Crystal, Space group, Theory, Result, measured
CaAg6Ge2, P4/mmm, HSE12s, theoretical band gap 0.00 eV, -
C1 Mo2 Pr1 Si2, P4/mmm, MACE-MPA-0 (machine-learned potential), volume 16.4 Å³ per atom, "volume 16.01 Å³/atom (295 K, diffraction)"